Computed values

| Compound | Symmetry | Case | lab value | Theory | Remark | Result |
|---|---|---|---|---|---|---|
| orthorhombic SiS2 | Ibam | ε_biax = +0.8% in the (001) plane | - | HSE06@PBE | - | calculated VBM–CBM gap 3.74 eV |
| TiN | - | - | C44 163 GPa (cubic), Poisson's ratio 0.19 (cubic), longitudinal speed of sound 9.4 km/s (Brillouin scattering), transverse speed of sound 5.72 km/s (Brillouin scattering), Debye temperature 650 K | PW91 | - | elastic constant C44 166.1 GPa; polycrystalline Poisson's ratio ν (Hill average) 0.224; v_L (polycrystal) 9.967 km s⁻¹; transverse elastic wave velocity in the polycrystal 5.945 km s⁻¹; θ_D from the mean sound velocity 920.2 K |
| tetragonal MgIn2GeO6 | P4/mmm | - | - | DFT (PBEsol) | - | average volume per atom 10.8 Å³/atom |
| HfCo2 | Fd-3m | - | - | DFT-LDA | - | electronic density of states at the Fermi level N(E_F) 1.374 states/eV per atom; largest on-site spin moment 0.000 μB |
| KMnSnF7 | Cmcm | - | - | PBE+U | - | cell length a 6.697 angstrom; lattice parameter b 10.96 angstrom; lattice parameter c 8.300 angstrom |
| cubic CaGa2 | Fd-3m | - | CaGa2 (P63/mmc): formation enthalpy -116 kJ/mol, or -0.402 eV per atom (give or take 0.05, at 298 K, by liquid-gallium solution calorimetry) | DFT (PBEsol) | - | formation enthalpy -0.48 eV/atom |
| rhombohedral Ge3Sn3N8 | R-3m | - | - | DFT (PBEsol) | - | crystal density 7.037 g/cm^3; mean nearest-neighbour (NN) spacing 1.976 angstrom; cell length a 6.121 angstrom; lattice parameter c 14.97 angstrom; mean bond length between the Sn site and its 6 nearest neighbours 2.153 angstrom |
| tetragonal SrPbTiSnO6 | P4mm | - | - | revTPSS | doubtful | CBM effective mass 0.71 m₀ |
| hexagonal Na2ZnVO4 | P-6m2 | - | - | DFT (PBE) | doubtful | degree of spin polarisation around E_F -16.60 %; largest on-site spin moment 0.246 μB |
| RbNiCl3 | P63/mmc | +2% uniaxial strain along [0001] | - | PBE0 | - | magnetization M 0.40 Bohr magnetons per atom |
| SnO | Pmn21 | +0.5% biaxial strain in the (010) plane | unstrained SnO (P4/nmm): smallest direct gap 2.5 eV | PBE+D3(BJ)+SOC | doubtful: it relaxed to a cell whose proportions differ from the given one's by over 8% | calculated minimum direct band gap 1.512 eV |
| tetragonal TiH2 | P4_2/mnm | - | - | DFT (PBEsol) | doubtful | ω_p ∥ c 2.219 eV; bulk resistivity × MFP, c direction 26.11 10⁻¹⁶ Ω m² |